DFT results

C5Ti2WZr2 [#160], neutral vacant W site (Va_W), vs. pure elements, 40 atoms/cell
functional: r2SCAN+SOC
remark: doubtful: it includes the strain energy of another functional's geometry
formation energy: 4.31 eV

Ni3Ru5 [#156], Cu replacing Ru (Cu_Ru) (site 2 of 5), x_Cu = 20%
functional: DFT-PBEsol
lattice constant a: 2.626 Å
lattice constant c: 16.38 Å
mean distance from the doped site to its 12 nearest neighbours: 2.590 Å
change in volume per atom: -1.542 %

ordered In0.4Ga0.6P0.6As0.4 [#8], Cd replacing Ga (Cd_Ga) (site 2 of 3), on 1 of 9 sublattice sites
functional: r2SCAN+D3(BJ)
remark: doubtful
substitution energy: 1.04 eV

BiCo2GaNb2 [#122], neutral vacant Co site (Va_Co), vs. pure elements, 24 atoms/cell
functional: DFT-PBEsol
formation energy: 2.57 eV

wurtz-stannite Ag2CdS4Si, Tl replacing Cd (Tl_Cd), on 1 of 4 sublattice sites
functional: hybrid DFT (HSE06)
computed widest gap near the Fermi level: 1.116 eV
computed gap between filled and empty levels: 0.582 eV
net spin moment of the cell: 1 μB
largest spin moment on one atom: 0.208 μB
experiment: undoped Ag2CdS4Si (Pmn21): band gap 2.56 eV (powder, diffuse reflectance)

BaRh2Sn [#194]
functional: DFT (r2SCAN)
volume: 25.3 Å³ per atom

ordered K2AgAuSe0.5S1.5 [#44]
functional: MACE-MPA-0 (machine-learned potential)
volume: 26.9 Å³ per atom

NaRhSe2 [#166], (11-20) face, 3.8 Å thick film
functional: DFT (r2SCAN)
surface energy: 0.70 J/m²